First-principles data

Calculations on SrCaZn₂As₃ in No. 12 (start: r²SCAN) with G0W0@r²SCAN yield a minimum direct gap from r²SCAN-based G₀W₀ of 1.06 eV and a ΔE_g (direct minus fundamental, G0W0 from r²SCAN) of 0.04 eV.
With G0W0@r²SCAN, we obtain for Nd3NS3 in Pnma (start: r²SCAN) (remark: 4f levels left out) a minimum direct gap from r²SCAN-based G₀W₀ of 2.46 eV and a ΔE_g (direct minus fundamental, G0W0 from r²SCAN) of 0.00 eV.
Calculations on KPrPdO₃ in No. 12 with G0W0@r²SCAN (remark: 4f levels left out) yield a minimum direct gap from r²SCAN-based G₀W₀ of 2.73 eV and a ΔE_g (direct minus fundamental, G0W0 from r²SCAN) of 0.36 eV.
Calculations on In₂SnTe in No. 122 (start: r²SCAN) with G0W0@r²SCAN yield a minimum direct gap from r²SCAN-based G₀W₀ of 0.23 eV and a ΔE_g (direct minus fundamental, G0W0 from r²SCAN) of 0.00 eV.
Calculations on NaInS₂ in No. 166 (start: r²SCAN) with G0W0@r²SCAN yield a minimum direct gap from r²SCAN-based G₀W₀ of 3.65 eV and a ΔE_g (direct minus fundamental, G0W0 from r²SCAN) of 0.26 eV.
Calculations on Mg2Si in Fm-3m (start: r²SCAN) with G0W0@r²SCAN yield a minimum direct gap from r²SCAN-based G₀W₀ of 2.71 eV and a ΔE_g (direct minus fundamental, G0W0 from r²SCAN) of 1.88 eV. In experiments on it, the smallest direct gap is 2.17 eV (roughly, at 77 K, by reflectivity).
Calculations on antiperovskite Mg₃AsN (start: r²SCAN) with G0W0@r²SCAN yield a minimum direct gap from r²SCAN-based G₀W₀ of 2.68 eV and a ΔE_g (direct minus fundamental, G0W0 from r²SCAN) of 0.00 eV.
With G0W0@r²SCAN, we obtain for Cs₂SmF₅ in No. 62 (remark: 4f levels left out) a minimum direct gap from r²SCAN-based G₀W₀ of 10.51 eV and a ΔE_g (direct minus fundamental, G0W0 from r²SCAN) of 0.04 eV.
With G0W0@r²SCAN, we obtain for Sm₃OSF₅ in No. 6 (remark: 4f levels left out) a minimum direct gap from r²SCAN-based G₀W₀ of 5.94 eV and a ΔE_g (direct minus fundamental, G0W0 from r²SCAN) of 0.00 eV.
Calculations on γ-TaON (start: r²SCAN) with G0W0@r²SCAN yield a minimum direct gap from r²SCAN-based G₀W₀ of 3.74 eV and a ΔE_g (direct minus fundamental, G0W0 from r²SCAN) of 0.25 eV. Measurements on it find a smallest direct gap of 2.59 eV (powder, optical).
Calculations on Ga₂SiTe in No. 122 (start: r²SCAN) with G0W0@r²SCAN yield a minimum direct gap from r²SCAN-based G₀W₀ of 1.65 eV and a ΔE_g (direct minus fundamental, G0W0 from r²SCAN) of 0.12 eV.
Calculations on KErTe₂ in No. 166 (start: r²SCAN) with G0W0@r²SCAN (remark: 4f levels left out) yield a minimum direct gap from r²SCAN-based G₀W₀ of 3.77 eV and a ΔE_g (direct minus fundamental, G0W0 from r²SCAN) of 1.10 eV.